Crystal & Symmetry & experimental value & Theory & Remark & Result \\
\hline
BeSiAs2 & P-4m2 & - & HSE06 hybrid DFT & - & computed smallest direct gap 1.59 eV \\
NaCu2AsS4 & I-42m, no. 121 & - & HSE06+D3 & - & computed smallest direct gap 2.37 eV; computed band gap including spin-orbit coupling 2.32 eV; crystallographic density Dx 3.80 g/cm³; formation energy ΔEcp relative to the most competing phases 24 meV atom⁻¹ \\
La6InAl3Se14 & P3 & - & HSE06 hybrid DFT & - & computed smallest direct gap 1.23 eV; computed band gap including spin-orbit coupling 1.13 eV \\
ZnSn2O5 & Cmcm, no. 63 & - & HSE06 hybrid DFT & - & computed smallest direct gap 3.04 eV; computed band gap including spin-orbit coupling 2.81 eV; crystallographic density Dx 6.10 g/cm³; formation energy ΔEcp relative to the most competing phases 72 meV atom⁻¹ \\
BaAl2HfO6 & P-1, no. 2 & - & HSE06 hybrid DFT & - & computed smallest direct gap 6.52 eV \\
AgCu4I5 & I-4, no. 82 & - & HSE06 hybrid DFT & - & computed smallest direct gap 2.54 eV \\
MnGeF8 & C2/m, no. 12 & - & HSE06 hybrid DFT & - & computed smallest direct gap 3.80 eV; computed band gap including spin-orbit coupling 3.80 eV \\
HgZn(SH)SCl & P2_1/m, no. 11 & - & HSE06+D3 & - & computed smallest direct gap 2.62 eV; computed band gap including spin-orbit coupling 2.61 eV; crystallographic density Dx 4.89 g/cm³; formation energy ΔEcp relative to the most competing phases 36 meV atom⁻¹ \\
Sr3Bi2Al2O3 & R32, no. 155 & - & HSE06 hybrid DFT & - & computed smallest direct gap 1.95 eV; computed band gap including spin-orbit coupling 1.44 eV \\
GaOF & Pmmn, no. 59 & - & HSE06 hybrid DFT & - & computed smallest direct gap 5.01 eV \\
MgBeSi2C3 & P6_3/mmc, no. 194 & - & HSE06 hybrid DFT & - & computed smallest direct gap 3.77 eV \\
CsBa2Pu2O6F & Cmcm, no. 63 & - & HSE06 hybrid DFT & - & computed smallest direct gap 2.54 eV; computed band gap including spin-orbit coupling 2.30 eV \\
Sr2DySbO6 & P2_1/c, no. 14 & - & HSE06 hybrid DFT & 4f levels left out & computed smallest direct gap 5.78 eV; computed band gap including spin-orbit coupling 5.71 eV \\
GdIn17SnSe8S9 & P3m1, no. 156 & - & HSE06 hybrid DFT & - & computed smallest direct gap 1.32 eV \\
Lu2Cr3O12 & Fddd & - & HSE06 hybrid DFT & - & computed smallest direct gap 3.29 eV \\
ordered Mg0.5Cd0.5S & P4_12_12, no. 92 & - & HSE06 hybrid DFT & - & computed smallest direct gap 3.35 eV; crystallographic density Dx 3.31 g/cm³ \\
CuAlCl4 & I-4, no. 82 & CuAlCl4 (P-42c): optical gap = 4.39 eV (powder, diffuse reflectance) & HSE06 hybrid DFT & - & computed smallest direct gap 4.69 eV; crystallographic density Dx 2.31 g/cm³; formation energy ΔEcp relative to the most competing phases -39 meV atom⁻¹ \\
HgBe2Te3 & Cmc2_1, no. 36 & - & r²SCAN+rVV10 & - & computed smallest direct gap 1.39 eV \\
Cs2ThO3 & C2/m, no. 12 & - & r²SCAN+rVV10 & - & computed smallest direct gap 3.44 eV \\
Li11Ti5O16 & P-1, no. 2 & - & HSE06 hybrid DFT & - & computed smallest direct gap 4.12 eV \\
La2Be2O5 & C2/c, no. 15 & - & HSE06 hybrid DFT & - & computed smallest direct gap 5.72 eV \\
ZrIrAl & P6_3/mcm, no. 193 & - & HSE06 hybrid DFT & - & computed smallest direct gap 0.13 eV; crystallographic density Dx 10.36 g/cm³; formation energy ΔEcp relative to the most competing phases 40 meV atom⁻¹ \\
(H3O)3(NO2)(NO3)4 & P63 & - & HSE06 hybrid DFT & - & computed smallest direct gap 4.02 eV \\
PaVO5 & Pnma, no. 62 & - & r2SCAN meta-GGA & - & computed smallest direct gap 3.23 eV \\
SrRuO4 & P-6, no. 174 & - & HSE06 hybrid DFT & - & computed smallest direct gap 2.73 eV \\
TiFeIrAl & F-43m, no. 216 & - & HSE06 hybrid DFT & - & computed smallest direct gap 1.76 eV; computed band gap including spin-orbit coupling 1.55 eV \\
ordered SnSe0.75S1.25 & Cm, no. 8 & SnSe0.75S1.25 (alloy, P-3m1): optical gap = 1.71 eV (300 K, piezoreflectance) & HSE06 hybrid DFT & - & computed smallest direct gap 1.31 eV \\
γ-Ni2SiO4 & - & density = 5.351 g/cm³ (spinel, single crystal, 298 K) & B3LYP & - & computed smallest direct gap 4.75 eV; crystallographic density Dx 5.21 g/cm³; formation energy ΔEcp relative to the most competing phases 30 meV atom⁻¹ \\
In2AlO4F & Pnma, no. 62 & - & HSE06 hybrid DFT & - & computed smallest direct gap 3.52 eV; computed band gap including spin-orbit coupling 3.50 eV \\
VF4 & C2/c & - & r²SCAN+U+rVV10 & - & computed smallest direct gap 2.10 eV \\
NaCuTe & I4_1md, no. 109 & - & r2SCAN meta-GGA & - & computed smallest direct gap 0.79 eV \\
Bi9AuNb4W4O36 & Pm, no. 6 & - & HSE06 hybrid DFT & - & computed smallest direct gap 2.82 eV \\